DFT results

Calculations on CaLa2Te4 (space group I-42d) with r2SCAN+rVV10 yield a calculated minimum direct energy gap of 1.55 eV.
Calculations on vacancy-ordered double perovskite Cs2ZrCl6 with HSE06 yield a calculated minimum direct energy gap of 4.97 eV and a calculated band gap with SOC of 4.92 eV. When Cs2ZrCl6 (Fm-3m) is measured, the optical gap is 4.77 eV (nanostructure, UV-visible absorption onset).
With HSE06, we obtain for Tl2CdSnTe4 (space group I-42m) a calculated minimum direct energy gap of 0.91 eV.
With HSE06, we obtain for CdThMo3O12 (space group P63/m) a calculated minimum direct energy gap of 5.26 eV.
With HSE06, we obtain for Ba2U2O7 (space group Imma) a calculated minimum direct energy gap of 3.63 eV, a theoretical density of 7.58 g/cm^3 and an energy above the convex hull of competing phases of -89 meV atom⁻¹.
Calculations on Sm3SbO7 (space group Cmcm) with HSE06 (remark: 4f levels left out) yield a calculated minimum direct energy gap of 4.82 eV and a calculated band gap with SOC of 4.52 eV.
With HSE06, we obtain for BaMg2O3 (space group P-3m1) a calculated minimum direct energy gap of 3.13 eV and a calculated band gap with SOC of 2.79 eV.
With r²SCAN, we obtain for ZnBeTe2 (space group I-42d) a calculated minimum direct energy gap of 2.47 eV.